| crystal | space group | theory | shear modulus [GPa] | Young's modulus [GPa] | observed |
|---|---|---|---|---|---|
| ordered Zr₀.₇₅Ti₀.₂₅N | No. 166 | r²SCAN | 164 | 408 | - |
| wurtzite indium arsenide | - | r2SCAN+rVV10 | 28 | 73 | InAs (F-43m): shear modulus = 28 GPa, Young's modulus = 74 GPa |
| gallium oxide | No. 9 | r²SCAN | 27.2 | 70 | Ga2O3 (C2/m): shear modulus = 79.9 GPa (single crystal, resonant ultrasound spectroscopy); Ga2O3 (β, C2/m): Young's modulus = 261 GPa (single crystal, thin suspended crystal, nanomechanical resonator) |
| Ti₆Ge₅ | No. 72 | r²SCAN | 93 | 227 | - |
| cesium difluorophosphate | No. 62 | r²SCAN | 7 | 18 | - |
| calcium oxide | - | r²SCAN | 82.1 | 200 | shear modulus = 80.59 GPa (lime, 298 K), Young's modulus = 181 GPa (polycrystal, 273 K) |
| perovskite gadolinium orthogallate | - | r²SCAN | 91 | 235 | - |
| monoclinic manganese metavanadate | - | r2SCAN+U+rVV10 | 55 | 141 | - |